In7P6As [Cm] by PBE0 => theoretical band gap 1.9 eV
ordered Ga0.25Al0.75N [#115], -2.4% (110) biaxial strain by HSE06@PBE => theoretical band gap 4.4 eV [lab value: Ga0.25Al0.75N (alloy, P63mc): band gap 5.2 eV (film, doped, 295 K, photoluminescence)]
ScGa2AlO6 [#146] by GGA-PBEsol => theoretical band gap 3.9 eV
In4NSb3 [P3m1] by GGA-PBEsol => theoretical band gap 0.0 eV
W2SSe3 [Pmn21], +1.8% shear strain between [100] and [010] by HSE06@PBE (remark: doubtful: the k-points may have missed a band edge, or a crossing of bands) => theoretical band gap 1.4 eV
MgSe (magnesium selenide) [#186] by HSE06@PBE => theoretical band gap 3.4 eV [lab value: MgSe (zinc blende, F-43m): band gap 4.05 eV (300 K)]
CaPt5 [#191], +1% (11-20) biaxial strain by DFT-LDA => theoretical band gap 0.0 eV
Li3Bi [P63/mmc] by GGA-PBE => theoretical band gap 0.4 eV [lab value: Li3Bi (Fm-3m): band gap 0.7 eV (thermal gap)]
HfSnSi2O8 [#119], +3% (110) biaxial strain by HSE06@PBE => theoretical band gap 4.0 eV
ordered NbS0.75Se1.25 [#156], +1.5% (0001) biaxial strain by PBE+D3(BJ) => theoretical band gap 0.0 eV
WNbAl10 [#149], [0001] axis strained uniaxially by -3% by GGA-PBEsol => theoretical band gap 0.0 eV
rock-salt magnesium sulfide [#225] by GW (G₀W₀@PBE) => theoretical band gap 4.3 eV
Al3PAs2 [#156] by PBE0@PBE => theoretical band gap 2.7 eV
rock-salt rubidium bromide [#225] by HSE => theoretical band gap 5.3 eV [lab value: band gap 7.4 eV (rocksalt)]
CuSbOSe [#160], at 8 gigapascals by PBE+D4 => theoretical band gap 0.2 eV
Si4GeSn3 [Cm], -3% biaxial strain in the (001) plane by r²SCAN => theoretical band gap 0.0 eV